Ba1 O6 Sr1 Ti2 [No. 8], under biaxial strain of -3% in the (001) plane by GGA-PBE (remark: doubtful) -> CBM effective mass 0.65 m_e
C1 Cu2 N2 [No. 139], under biaxial strain of -2.25% in the (100) plane by GW (G0W0@PBE) -> calculated lowest direct bandgap 2.023 eV
CrAlBr6, sheet by GGA-PBE -> CBM depth below vacuum 4.79 eV
C4 Hf5 Mo1 [No. 164], external pressure of 4 GPa by vdW-DF-cx -> calculated bandgap energy 0.00 eV
Ca1 Mg7 Si4 [No. 215] by HSEsol -> calculated lowest direct bandgap 0.777 eV
Al1 Cl1 O1, nanosheet by PBE+U -> ionisation energy 7.86 eV
Ag1 Li3 Se2 [No. 67] by PET-OMat-S (machine-learned potential) -> lowest zone-center optical phonon frequency (negative if imaginary) -77.40 cm⁻¹
Ag2 Li1 Tl1 [No. 139], constrained to the LiPd$_{2}$Tl lattice by WC -> density of states N(E) averaged over approximately E$_{F}$ ± 0.2 eV 0.268 states/eV per atom, average electron speed at the Fermi level 12.38 10⁵ m/s
Hf1 O2 [No. 154] by GGA-PBEsol -> volume per atom 24.3 Å3/atom; vs measured: Hf1 O2 (P21/c): volume 11.53 Å³/atom (diffraction)
Ge1 O6 Si2 [No. 21], under biaxial strain of -2.4% in the (001) plane by rigid-ion Morse (force field) -> volume per atom 14.6 Å3/atom
La1 Rh3 [No. 166], external pressure of 12 GPa by GGA-PBE -> density of states N(E) averaged over approximately E$_{F}$ ± 0.4 eV 0.894 states/eV per atom
Se1 Te1 Zr1, nanosheet by r²SCAN+SOC (remark: doubtful) -> ionisation energy 5.80 eV